B1 BaTe, on the r2SCAN+rVV10 structure; r2SCAN0; calculated band-gap energy 3.17 eV
MgO in No. 225; r2SCAN; elastic stiffness c33 312 GPa; elastic stiffness c44 157 GPa; elastic stiffness c66 157 GPa [observed: C44 = 156.13 GPa (single crystal, 298 K)]
cubic Laves phase YIr₂; LAK; length of lattice vector a 7.608 angstrom [observed: a = 7.5 Å (diffraction)]
HgIn₂Te₄ in No. 121; r2SCAN+D4; total (electronic + ionic) dielectric constant 14.4 [observed: static permittivity = 9.64 (defect stannite, single crystal, along c, 300 K, infrared reflectivity)]